Simulation summary

triclinic Mg2NiCo2O5 [P-1, #2], element: Co
functional: PBEsol+U+V
mean Hubbard parameter U from linear-response calculations: 6.88 eV
average metal–ligand intersite Hubbard V from linear response: 0.63 eV
d-projected weight at the valence-band maximum (VBM) within PBEsol+U+V: 16 %

orthorhombic NbFeGe [Pnma, #62]
functional: r2SCAN
largest local moment: 2.62 μ_B
volume magnetization μ_0M: 0.00 T
magnitude of the spin polarisation P at the Fermi energy: 0.0 %
energy advantage of parallel spin alignment over the best alternative arrangement: -37 meV per magnetic atom

tetragonal Tl2MnSe4 [I-42d, #122], double counting: following, kelvin: 600
functional: PBEsol+DMFT at 600 K, paramagnetic
PM-state E_gap (DMFT): 1.0 eV
largest long-lived local moment along one axis in paramagnetic DMFT: 4.7 μ_B
largest unscreened (instantaneous) local moment along one axis within DMFT: 4.76 μ_B

IrB [Cmcm], no spin
functional: r2SCAN
modulus of rigidity (G): 82 GPa
elastic modulus: 219 GPa

orthorhombic Ba2CoO3 [Cmcm, #63]
functional: r2SCAN+U
formation energy: -2.2 eV/atom

Sr2CaTeO6 [Fm-3m]
functional: HSE06
calculated VBM–CBM gap: 5.3 eV
experimental value: Sr2CaTeO6 (monoclinic double perovskite, P21/c): band gap = 3.75 eV (ceramic, UV-vis diffuse reflectance)

tetragonal RbB5C [P4mm, #99], without spin polarization
functional: r2SCAN
volume: 10 Å³/atom

rhombohedral Sr3MoO6 [R-3, #148]
functional: r2SCAN
density: 4.74 g/cm3
energy relative to competing phases: 27 meV per atom
atomization energy per atom: 5.65 eV/atom

rhombohedral La2Ni3Ir [R-3m, #166], element: H
functional: r2SCAN
average binding energy E_b of H in the voids of the host lattice: 0.41 eV/atom
volumetric swelling on hydrogen uptake: 44.9 %
moles of H atoms taken up per mole of host formula units: 6
energy of the H-filled structure relative to competing phases: 47 meV per atom

TaTe2 [P21/m]
functional: r2SCAN+rVV10
net magnetization: 0.0 Bohr magnetons per atom

tetragonal YbYAs [I4/mmm, #139]
functional: r2SCAN
largest local moment: 0.30 μ_B
volume magnetization μ_0M: 0.09 T
magnitude of the spin polarisation P at the Fermi energy: 60 %
energy advantage of parallel spin alignment over the best alternative arrangement: 3 meV per magnetic atom

orthorhombic potassium aurate(III) [Cmcm, #63]
functional: r2SCAN+rVV10
calculated VBM–CBM gap: 1.6 eV

rhombohedral Mn4Ni7Cu2Ge3 [R3m, #160]
functional: r2SCAN
net magnetization: 1.1 Bohr magnetons per atom

tetragonal silicon(IV) oxide [P4122, #91]
functional: r2SCAN
net magnetization: 0.0 Bohr magnetons per atom

hexagonal Ba2CrOsO6 [P63mc, #186], transition: Curie
functional: r2SCAN linear response, Monte Carlo
Curie temperature from linear response: 621 K

L12 ZrIr3
functional: PBE
density: 17.63 g/cm3
energy relative to competing phases: -216 meV per atom
atomization energy per atom: 7.79 eV/atom
total DOS at the Fermi energy: 0.73 per eV per atom

monoclinic CuBS2 [P21/c, #14]
functional: PBE
volume: 15 Å³/atom

orthorhombic LiB2C2 [Pbcn, #60]
functional: r2SCAN
calculated VBM–CBM gap: 0.0 eV

CaF2-type nickel disilicide
functional: r2SCAN+rVV10
net magnetization: 0.0 Bohr magnetons per atom

monoclinic NaOH·3H2O [Pc, #7]
functional: r2SCAN+rVV10
calculated VBM–CBM gap: 5.2 eV

monoclinic Na3Mn2SbO6 [C2/m, #12]
functional: r2SCAN+U, from the elastic constants
compressional wave speed in the polycrystal: 6.17 km/s
shear-wave speed in the polycrystal: 3.54 km/s
θ_D from the elastic constants C_ij: 511 K

tetragonal Hf2Nb2BC3 [P4/mmm, #123]
functional: r2SCAN
volume: 12 Å³/atom

tetragonal Zr2Al [I4/mmm, #139]
functional: PBE
net magnetization: 0.0 Bohr magnetons per atom

tetragonal cobaltic fluoride [I41/a, #88]
functional: a study of an altermagnet's splitting in HSE06 (with r2SCAN+U's k-mesh correction)
average altermagnetic splitting ⟨ΔE⟩ from HSE06: 0.054 eV